Simulation summary

Crystal & Space group & System & Theory & Result & measured \\
\hline
MgSnO$_3$ & R3c & uniaxial strain ∥ [0001]: -3% & PET-OMat-S (machine-learned potential) & lowest zone-centre optic mode frequency (negative when imaginary) 184.8 cm⁻¹ & - \\
antifluorite Li$_2$O & - & - & DFT-PBEsol & lowest zone-centre optic mode frequency (negative when imaginary) 450.6 cm⁻¹; average high-frequency dielectric constant 2.956 & electronic permittivity 2.68 (infrared reflectivity) \\
MgCdSSe & P3m1 & under biaxial strain of +1.2% in the (10-10) plane & DFT-PBE & lowest zone-centre optic mode frequency (negative when imaginary) 59.18 cm⁻¹ & - \\
In2TeP & Imma & - & MACE-MPA-0 (machine-learned potential) & lowest zone-centre optic mode frequency (negative when imaginary) 34.66 cm⁻¹ & - \\
WMoO6 & P4mm & - & DFT-PBE & lowest zone-centre optic mode frequency (negative when imaginary) -364.4 cm⁻¹ & - \\
Al$_2$InGaO$_6$ & R3 & - & DFT-PBEsol & lowest zone-centre optic mode frequency (negative when imaginary) 164.8 cm⁻¹; average high-frequency dielectric constant 3.952; n$_{avg}$ (long-wavelength limit, mean over directions) 1.988; optical anisotropy Δn (n$_e$ − n$_o$) -0.045 & - \\
CrMoN$_2$ & P4/mmm & - & DFT-PBEsol & lowest zone-centre optic mode frequency (negative when imaginary) -236.5 cm⁻¹ & - \\
HgCdSeTe & R3m & in the unit cell of HgZnSeTe & DFT-PBE & lowest zone-centre optic mode frequency (negative when imaginary) 11.21 cm⁻¹ & - \\